Computed values

In the lab, unstrained NaNbS2 (P63/mmc) shows a volume of 17.81 Å³/atom (diffraction). According to PBEsol, NaNbS2 (space group P6_3/mmc) (under biaxial strain of +3% in the (10-10) plane) has an average volume per atom of 18.4 Å^3/atom.
According to PBEsol, CGe7 (space group Pmn2_1) has an average volume per atom of 19.7 Å^3/atom.
At the PBEsol level, HfN4Zr3 (space group C2/m) shows an average volume per atom of 11.7 Å^3/atom.
At the GFN1-xTB (tight binding) level, Al3AsP2 (space group Imm2) shows an average volume per atom of 21.4 Å^3/atom.